DFT results

## InCuBa2O3S in P4/nmm
MACE-MPA-0 (machine-learned potential) results
volume: 18.5 Å3/atom

## fcc Sn
MACE-MPA-0 (machine-learned potential) results
volume: 27.5 Å3/atom
measured: Sn (I41/amd): volume = 27.06 Å³/atom (298 K, diffraction)

## AlFe4Si3 in P4/mmm
MACE-MPA-0 (machine-learned potential) results
volume: 10.5 Å3/atom

## Ag3Al5 in Cm
DFT (PBEsol) results
volume: 16.2 Å3/atom

## NbCuO3 in P2_1/c, +1.6% equibiaxial strain in (100)
DFT (r2SCAN) results
volume: 11.2 Å3/atom
measured: unstrained NbCuO3 (C2/m): volume = 13.54 Å³/atom (diffraction)

## Al3Co3MoTa in Pmm2
DFT (r2SCAN) results
volume: 13.6 Å3/atom

## Nb2HfCaO8 in I-4m2
hybrid DFT (HSE06) results
volume: 13.6 Å3/atom

## Pb2NiO3F in P4/nmm
PET-OMat-S (machine-learned potential) results
volume: 14.4 Å3/atom

## PtSn2ZrS8 in P3m1, +2% strain applied along the [1-100] axis
rev-vdW-DF2 results
volume: 21.8 Å3/atom

## B19 TiPd in Pmma, -2.4% uniaxial strain along [100]
DFT (PBEsol) results
volume: 15.0 Å3/atom
measured: unstrained TiPd (Pm-3m): volume = 16.08 Å³/atom (diffraction)

## Ag2C2N2TeSe in P3m1
DFT (PBEsol) results
volume: 26.4 Å3/atom

## AlTi3Pt3Co in C222
MACE-MPA-0 (machine-learned potential) results
volume: 14.9 Å3/atom